DFT results

Ba3FeN3 [P63/m, #176] by LDA → mean density of states in a window of roughly ±0.4 eV centred on EF 0.418 states/eV per atom, maximum atom-resolved spin moment 1.387 Bohr magnetons
orthorhombic tridymite (SiO2) [C2221, #20], +1.6% axial strain in the [100] direction by GGA-PBE → strain energy 0.725 meV/atom, axial stress under uniaxial loading (tensile positive) 0.945 GPa
Sc2PBr3 [P4/mmm] by r²SCAN → mean density of states in a window of roughly ±0.2 eV centred on EF 0.316 states/eV per atom
GeSi4 [R-3m, #166] by GGA-PBEsol → volume per atom 20.5 Å^3/atom
cubic BaTiO3 [Pm-3m, #221], (111) plane strained biaxially by +2% by GGA-PBE → me* 0.61 m₀ [expt.: unstrained BaTiO3 (phase not stated): electron mass 10 m_e (smallest effective mass, slightly oxygen-deficient)]
W4Ta3 [I4mm] by vdW-DF-cx → calculated energy band gap 0.00 eV
MnZnO2 [P3m1], spins alternating (10-10) planes by GGA-PBEsol → calculated density 5.211 g/cc, mean nearest-neighbour (NN) spacing 1.974 Å
Sr2SnTiO6 [I4/m, #87], (100) plane strained biaxially by -1% by rigid-ion Morse (force field) → volume per atom 12.6 Å^3/atom
CdZnSeS [Pmm2, #25], (001) in-plane biaxial strain of -3%, no out-of-plane cell relaxation by GGA-PBE → mean nearest-neighbour (NN) spacing 2.411 Å, minimum first-shell coordination distance d_min of Zn 2.345 Å, maximum first-shell Zn–neighbour separation r_max 2.435 Å
TaTe2 [Pa-3] by GGA-PBEsol → mean density of states in a window of roughly ±0.4 eV centred on EF 1.189 states/eV per atom
orthorhombic FeS2 by GGA-PBEsol (remark: without LO-TO splitting) → highest-frequency Γ mode without LO–TO splitting 481 cm^-1 [expt.: highest zone-centre phonon 455 cm⁻¹ (Raman scattering)]
PbBr2 [P42/mnm] by PBE0@PBE → calculated min. direct gap 4.041 eV [expt.: PbBr2 (Pnma): band gap 4.23 eV (from exciton spectrum)]
NbSnO4 [Cmmm, #65], 3 GPa by GGA-PBEsol → calculated energy band gap 0.00 eV
NbSeI2, sheet, -2.4% biaxial strain in its plane by GGA-PBEsol → mean nearest-neighbour (NN) spacing 2.553 Å, thickness between the outermost atoms 4.541 Å, minimum first-shell coordination distance d_min of Se 2.293 Å, maximum first-shell Se–neighbour separation r_max 2.293 Å
Heusler FeCo2Si, (001) plane strained biaxially by -0.5% by PW91 → magnetic moment per atom 1.29 μB per atom [expt.: unstrained FeCo2Si (Fm-3m): saturation moment per atom 1.45 μB (polycrystal, 4.2 K, SQUID magnetometry)]
Ca2Cu2CrO5 [Cmmm] by PBE+U → lattice constant a 3.974 Å, b lattice parameter 19.40 Å, c-axis lattice parameter 3.244 Å
rock salt RbBr by HSE06+D4 → calculated min. direct gap 5.330 eV [expt.: band gap 7.4 eV (rocksalt)]
ZnSO4 [F-43m, #216] by GGA-PBEsol → calculated energy band gap 4.27 eV
PtNi3CuAl3 [P4mm] by GGA-PBE → mean density of states in a window of roughly ±0.2 eV centred on EF 0.430 states/eV per atom
K3Bi2PS6 [P-3m1, #164] by LDA → calculated energy band gap 0.00 eV
Ba2SrTi3O9 [P4/mmm, #123], -1% axial strain in the [001] direction by r²SCAN → strain energy 1.077 meV/atom, axial stress under uniaxial loading (tensile positive) -2.809 GPa
trigonal Te [P3121], +0.5% biaxial strain in the (0001) plane by GW (G0W0@PBEsol) → calculated min. direct gap 0.497 eV [expt.: unstrained Te (P3121): band gap 0.34 eV (direct)]
Ga2Al2P3As [Cm, #8], +1.5% axial strain in the [001] direction by GGA-PBE → calculated min. direct gap 1.093 eV
Y2PCl3 [P4/mmm, #123], (100) in-plane biaxial strain of -4.5%, no out-of-plane cell relaxation by r²SCAN → mean density of states in a window of roughly ±0.2 eV centred on EF 0.159 states/eV per atom
ZrWSi4 [F222, #22] by PET-OMat-S (machine-learned potential) → enthalpy of formation -0.38 eV per atom
YSc4GaN6 [Cm, #8], (100) plane strained biaxially by +1% by r²SCAN → me* 0.31 m₀
SrRuO3 [I4/mcm] by AM05 → mean density of states in a window of roughly ±0.2 eV centred on EF 0.591 states/eV per atom, electron spin polarization in an energy window around EF -20.08 %, maximum atom-resolved spin moment 1.148 Bohr magnetons [expt.: SrRuO3 (Pnma): ordered moment 1.4 μB (for Ru, neutron powder diffraction)]
Bi2Se3 [Pnma, #62], 1.5 GPa by HSE → calculated energy band gap 1.28 eV [expt.: Bi2Se3 (trigonal layered, R-3m) at ambient pressure: band gap 0.2 eV (optical measurement)]
GeSnO2 [P4mm, #99], fixed CdSnO2 cell by rev-vdW-DF2 → calculated min. direct gap 1.448 eV
HfZrSe4 [I-4m2, #119] by PET-OMat-S (machine-learned potential) → volume per atom 27.1 Å^3/atom
HfZrO4 [P-4m2, #115] by r²SCAN → calculated density 8.305 g/cc, mean nearest-neighbour (NN) spacing 2.064 Å, lattice constant a 3.582 Å, c-axis lattice parameter 5.201 Å, mean bond length between the Zr site and its 4 nearest neighbours 2.070 Å
CoCl3 [P3212, #153] by r²SCAN+rVV10 (remark: doubtful: the cells may differ in a second way, such as a distortion that only some of them made, so their differences needn't come from the stated change) → volume per atom 20.3 Å^3/atom